Computed values

GGA-PBEsol run on Zr4VO3N2 (space group R-3m) (remark: doubtful) finished: spin polarisation near the Fermi level = -10.46 %, highest spin magnetic moment among all atomic sites = 1.894 Bohr magnetons
r²SCAN run on Ce4PdPtN4 (space group Cmmm) finished: volume per atom = 16.1 Å³/atom
r²SCAN run on FeCo2B4 (space group Immm) finished: near-Fermi-level density of states (DOS, window half-width ≈ 0.2 eV) = 0.296 states/eV per atom, spin polarisation near the Fermi level = 32.00 %, Voigt–Reuss–Hill shear modulus = 152.5 GPa, VRH-averaged elastic modulus E = 386.8 GPa, highest spin magnetic moment among all atomic sites = 2.118 Bohr magnetons, ν_VRH = 0.269
r2SCAN+D3(BJ) run on Pt3NiS8 (space group R-3m), (10-10) biaxial strain, ε = +1.6% finished: strain energy = 3.079 meV atom⁻¹, direction-averaged in-plane stress σip (positive for tension) = 1.687 GPa
HSE06+BSE run on strontium hydride fluoride (space group P4/nmm) finished: binding energy Eb of the lowest-energy direct exciton = 0.986 eV, n(589 nm) with excitonic effects = 1.800
GGA-PBEsol run on Ti7Te (space group Fm-3m) finished: volume per atom = 16.8 Å³/atom
PET-OMAD-S (machine-learned potential) run on Sc2Ga3 (space group Immm), (100) biaxial strain, ε = +0.5% finished: volume per atom = 18.4 Å³/atom
SevenNet-0 (machine-learned potential) run on ordered Hg0.5Zn0.5O (space group R-3m), (10-10) biaxial strain, ε = -1.6% (remark: doubtful: a label or description may not fit the structure that was computed) finished: strain energy = 5.459 meV atom⁻¹, direction-averaged in-plane stress σip (positive for tension) = -2.918 GPa
GGA-PBEsol run on PbHg3Te4 (space group Amm2), Amm2 site ordering finished: near-Fermi-level density of states (DOS, window half-width ≈ 0.4 eV) = 0.237 states/eV per atom
GGA-PBEsol run on W5Co (space group Cmmm), -2.25% uniaxial strain along [100] finished: largest Co–ligand distance in the first coordination shell = 2.674 angstrom, average lateral strain = 0.750 %
r²SCAN run on Co2PtNi3 (space group P3m1), -2.4% biaxial strain in the (0001) plane finished: near-Fermi-level density of states (DOS, window half-width ≈ 0.2 eV) = 1.019 states/eV per atom, spin polarisation near the Fermi level = -74.35 %, highest spin magnetic moment among all atomic sites = 2.056 Bohr magnetons
SevenNet-0+D3(BJ) (machine-learned potential) run on NaTiPO5 (space group C2/c) finished: bulk modulus B = 94 GPa
SevenNet-l3i5 (machine-learned potential) run on Nb2VC (space group P6_3/mmc) finished: E_f = -0.11 eV/atom
GGA-PBEsol run on Ti8Ir (space group I4/mmm), pressurized to 8 GPa finished: volume per atom = 15.0 Å³/atom
HSE run on silver(I) chloride (space group R3m) finished: calculated band gap = 2.65 eV; vs observed: AgCl (Fm-3m): band gap = 3.0 eV
HSE run on ordered Mg0.5Zn0.5Te (space group Pmn2_1), +2% [100] uniaxial strain finished: largest Zn–ligand distance in the first coordination shell = 2.703 angstrom, average lateral strain = -0.577 %
GGA-PBEsol run on BeCdO2 (space group I-42d) finished: Voigt–Reuss–Hill shear modulus = 58.43 GPa, VRH-averaged elastic modulus E = 155.1 GPa, c11 = 248.2 GPa, c12 = 124.5 GPa, c13 = 129.8 GPa
LDA run on C10H10O2S2 (space group C2/c), (010) biaxial strain, ε = -0.75% finished: calculated minimum vertical band gap = 3.674 eV
HSE run on Pb2CaNSb (space group P4/mmm) (remark: doubtful: it includes the strain energy of another functional's geometry) finished: E_f = -0.08 eV/atom
GGA-PBEsol run on Pt4Cu3 (space group R3), -0.5% [1-100] uniaxial strain finished: volume per atom = 13.5 Å³/atom
GGA-PBEsol run on wurtzite zinc telluride finished: relative total energy (P63/mmc phase taken as zero) = -213.5 meV atom⁻¹
HSE run on Rb2TeO2F4 (space group I4/m), -1.5% [100] uniaxial strain finished: R(589 nm) = 3.528 %, refractive index at a wavelength of 589 nm = 1.462, imaginary part of the refractive index at 589 nm = 0.000, refractive index at a wavelength of 193 nm = 1.648, imaginary part of the refractive index at 193 nm = 0.090
HSE run on R-Nb2O5 (space group C2/m) finished: calculated band gap = 3.80 eV; vs observed: Nb2O5 (phase not stated): band gap = 3.4 eV (approximate)
PET-OMat-S (machine-learned potential) run on Co4ZnGa3 (space group P4/mmm) finished: Voigt–Reuss–Hill shear modulus = 78.11 GPa, VRH-averaged elastic modulus E = 203.2 GPa, c11 = 231.6 GPa, c12 = 143.4 GPa, c13 = 135.9 GPa, c33 = 235.8 GPa
GGA-PBEsol run on B3AlN3As (space group Pmm2) (remark: without LO-TO splitting) finished: highest phonon wavenumber at q = 0 (without LO–TO splitting) = 1132 cm⁻¹
r²SCAN run on CaPt3Si2 (space group P6/mmm), cell parameters taken from CaNi3Si2 finished: c33 = 753.8 GPa, c44 = 155.3 GPa, ν_VRH = 0.332, longitudinal acoustic velocity (polycrystalline average) = 6.752 km/s, polycrystalline transverse sound velocity = 3.385 km/s, Debye temperature from elastic constants = 470.9 K
vdW-DF-C09 run on Mn2CuSnS4 (space group I-42m) (remark: doubtful: it includes the strain energy of another functional's geometry) finished: E_f = -0.54 eV/atom
HSE run on magnesium hexafluorostannate (space group P-31c) finished: calculated band gap = 7.57 eV
MACE-MPA-0 (machine-learned potential) run on Pb2SnTiO6 (space group P4/mmm) finished: volume per atom = 13.2 Å³/atom
LDA run on Hf2TiSiO8 (space group Cmm2), (001) biaxial strain, ε = -2% finished: electron effective mass = 1.48 m_e
HSE run on La10Ag8ZnCu (space group I4/mmm) (remark: doubtful: it includes the strain energy of another functional's geometry) finished: E_f = -0.27 eV/atom
GGA-PBEsol run on scheelite-type lutetium orthovanadate, +0.75% shear, axes [001] and [100] (remark: doubtful: the differences between the cells may be largely numerical noise or rounding) finished: electron effective mass = 2.07 m_e